compound	symmetry	theory	volume [Å³ per atom]	expt.
HfMoGe	Pnma	MACE-MPA-0 (machine-learned potential)	17.1	-
Sr₄In₂Ga	R3̄m	r²SCAN	37.0	-
BaRhPt₂Ga₄	R3̄m	r²SCAN	19.2	-
Ca₃SeC₃	P6̄m2	rSCAN	19.0	-
Ru6GaGe	P-6m2	LAK	14.3	-
Cs₂BaCdAs₂	P4̄m2	HSE06	38.4	-
Pd₃PtTe₆	Cm	PET-OMat-S (machine-learned potential)	24.7	-
Sn₂Si₅C	Pm	N12	19.8	-
Nb₄Ni₃Pt	Fmm2	PET-OMat-S (machine-learned potential)	15.0	-
BaSrGe	F4̄3m	r²SCAN	40.5	-
Au₄Ag₂Cd₃	C2/m	HISS	18.3	-
LaAuSi	Cmcm	HISS	23.2	-
Ta8Pt	I4/mmm	EAM (force field)	17.9	-
CdSbTe₂Cl	C2/m	r²SCAN	32.0	-
Fe₆Co₂PdPtNi₂	Cm	PET-OMat-S (machine-learned potential)	12.2	-
Ga₃AlPSb₃	P3m1	PBEsol	26.3	-
Rb2CdF2Cl2	I4/mmm	r²SCAN	23.7	-
Fe₃PdNi₆	P2₁/m	PBEsol	11.1	-
ScZr₂Rh₄Zn	R3̄m	PBEsol	15.9	-
Ba₈S₇O	P3̄m1	r²SCAN	31.1	-
PdPt₂AgO₆	Cmmm	MACE-MPA-0 (machine-learned potential)	12.1	-
Ta₂RuNi₅	Cmmm	r²SCAN	12.5	-
rhombohedral perovskite LaGaO₃	-	MACE-MPA-0 (machine-learned potential)	12.1	volume 11.91 Å³/atom (diffraction)
MgYPd₂	P4/mmm	PBEsol	18.3	-